Within DFT-PBEsol, AlCo₈(110) [I4/mmm] (d_slab = 10.5 Å) is found to have a work function φ of 4.81 eV. A neutral Na-site vacancy in Au₃HfNaTe₄ [P4̄3m] (relative to the pure elements, supercell of 36 atoms) was studied in GAM, where its energy of formation equals 1.03 eV. Within DFT-PBEsol, Co substituting for Fe (next to 12 Ni) in MnFe3Ni8 [C2] (1 in 12) is found to have a unit-cell parameter a of 4.928 Å, a b of 4.930 Å, a lattice parameter c of 10.94 Å, an average of the 12 shortest interatomic distances from the doping site of 2.459 Å and a change in cell volume per atom of -0.141 %. Ti-site Nb in AuCo₄Ti [F4̄3m] (on 1 of 4 sublattice sites) was studied in optB86b-vdW (remark: doubtful: it includes the strain energy of another functional's geometry), where its substitution energy E_sub equals 0.41 eV. A neutral Ti-site vacancy (site 3 of 3) in Si₈Ti₅W₃ [Pmm2] (relative to the pure elements, supercell of 32 atoms) was studied in MACE-MPA-0 (machine-learned potential), where its energy of formation equals 2.34 eV. Within SevenNet-0 (machine-learned potential), As₂Ni₅ [Ibam] is found to have an atomic volume of 12.0 Å^3/atom. Experiment gives As2Ni5 (P63cm) a volume of 11.98 Å³/atom (diffraction). Ag-site Hg in AgBr₃Mn [C2/m] (16.7% Hg-doped) was studied in PBEsol+U, where its net magnetic moment of the simulation cell (spin only) equals 29.03 μ_B and its highest spin moment of any atom equals 4.587 μ_B. Within PET-OMat-S (machine-learned potential), a neutral Nb-site vacancy in CN₄NbTi₄ [R3m] (relative to the pure elements, supercell of 40 atoms) is found to have an energy of formation of 1.16 eV. A two-dimensional structure of Bi₂PbPo₄ [R3̄m] (1-layer) was studied in rVV10, where its CBM effective mass equals 0.05 m_0. Within DFT (r2SCAN), a neutral N-site vacancy (next to 1 Al and 3 In) in AlGaIn₄N₆ [P3] (36-site supercell) is found to have a mean radial displacement of the defect's first coordination shell (positive outward) of -0.035 Å and a displacement d_max of the most displaced host atom of 0.261 Å. B-site O (site 1 of 3) in B₁₂BaY [P4/mmm] (on 1 of 24 sublattice sites) was studied in DFT (r2SCAN), where its unit-cell parameter a equals 4.126 Å, its lattice parameter c equals 8.821 Å, its average of the 5 shortest interatomic distances from the doping site equals 2.464 Å and its change in cell volume per atom equals 3.360 %. Within DFT (r2SCAN), Rh-site Ag (site 1 of 2) in Al₆CuNi₂Rh₃ [C2/m] (on 1 of 9 sublattice sites) is found to have a unit-cell parameter a of 8.372 Å, a b of 5.899 Å, a lattice parameter c of 6.615 Å, an average of the 8 shortest interatomic distances from the doping site of 2.617 Å and a change in cell volume per atom of 1.112 %.